Ta₆HgSn (space group Pm-3) by SevenNet-l3i5 (machine-learned potential) => cell volume per atom 18.9 Å³/atom
chalcopyrite CuInSe2 (space group I-42d) by DFT-PBE => cell volume per atom 25.4 Å³/atom [expt.: volume 24.30 Å³/atom (293 K, diffraction)]
PtSeTe (space group P3m1) by PET-OMat-S (machine-learned potential) => cell volume per atom 23.5 Å³/atom
ZnSnSb2 (space group R3m) by DFT-PBEsol => cell volume per atom 30.9 Å³/atom
Ti₃Nb₂N₅ (space group I4/mmm) by DFT-PBEsol => cell volume per atom 9.8 Å³/atom
Pd4SeO3 (space group I-42m) by DFT-PBEsol => cell volume per atom 14.3 Å³/atom
L10 PdAu (space group P4/mmm) by PET-OMAD-S (machine-learned potential) => cell volume per atom 15.7 Å³/atom
Hf₂TiC₃ (space group Immm) by DFT-PBEsol => cell volume per atom 11.5 Å³/atom
Al₄BAs₅ (space group R3m) by GFN1-xTB (tight binding) => cell volume per atom 20.4 Å³/atom
PtCoAl (space group I4mm) by DFT-PBEsol => cell volume per atom 12.7 Å³/atom
CdZnAsPS₆ (space group P1) by rev-vdW-DF2 => cell volume per atom 21.7 Å³/atom
Ag₂As₂S₃TeSe₂ (space group Cm) by DFT (LDA) => cell volume per atom 22.1 Å³/atom
BaSrHf₂O₆ (space group Cmmm) by SevenNet-l3i5 (machine-learned potential) => cell volume per atom 14.5 Å³/atom
NaGa₄ (space group I4/mmm) by DFT-PBEsol => cell volume per atom 19.9 Å³/atom [expt.: volume 20.17 Å³/atom (diffraction)]
MnP-type PdSi by MACE-MPA-0 (machine-learned potential) => cell volume per atom 14.7 Å³/atom [expt.: volume 14.65 Å³/atom (diffraction)]
face-centered cubic Pt by DFT-PBEsol => cell volume per atom 15.0 Å³/atom [expt.: volume 15.08 Å³/atom (diffraction)]
Lu2Si4TaNbO16 (space group P-4m2) by DFT-PBEsol => cell volume per atom 10.7 Å³/atom
ScV₄N₅ (space group P4/mmm) by MACE-MPA-0 (machine-learned potential) => cell volume per atom 15.3 Å³/atom
Hg₂SO₄ (space group P2/c) by rev-vdW-DF2 => cell volume per atom 17.0 Å³/atom [expt.: volume 16.59 Å³/atom (295 K, diffraction)]
Na₂PtH₄ (space group I4/mmm) by DFT (r2SCAN) => cell volume per atom 12.8 Å³/atom [expt.: volume 13.49 Å³/atom (diffraction)]
CaZn₄Cu (space group Cmmm) by DFT-PBEsol => cell volume per atom 16.3 Å³/atom
Sc₄AlInN₆ (space group C2/m) by BLYP => cell volume per atom 11.7 Å³/atom
1T-TiSe₂ (space group P-3m1) by PBE+D2 => cell volume per atom 21.9 Å³/atom [expt.: volume 21.80 Å³/atom (diffraction)]
In₂GaAsSb₂ (space group P3m1) by PET-OMat-S (machine-learned potential) => cell volume per atom 32.1 Å³/atom
Sn₃PbGe₄Si₄ (space group P1) by DFT-PBEsol => cell volume per atom 25.6 Å³/atom
FeNiAl₂ (space group Fm-3m) by DFT-PBE => cell volume per atom 11.9 Å³/atom
CsSn₂Cl₅ (space group I4/mcm) by DFT (r2SCAN) => cell volume per atom 31.7 Å³/atom [expt.: volume 30.91 Å³/atom (diffraction)]
SnPb3Ge4 (space group Amm2) by DFT (LDA) => cell volume per atom 30.4 Å³/atom
ordered Hf₀.₁₂₅Zr₀.₈₇₅N (space group C2/m) by PET-OMat-S (machine-learned potential) => cell volume per atom 12.1 Å³/atom
quartz (SiO₂) (space group P3₂21) by PET-OMat-S (machine-learned potential) => cell volume per atom 13.3 Å³/atom [expt.: volume 12.58 Å³/atom (diffraction)]
SrInSn (space group P6₃/mmc) by PET-MAD-S 1.6 (machine-learned potential) => cell volume per atom 31.6 Å³/atom
ZnO (space group F-43m) by AM05 => cell volume per atom 11.9 Å³/atom [expt.: ZnO (P63mc): volume 11.90 Å³/atom (298 K, diffraction)]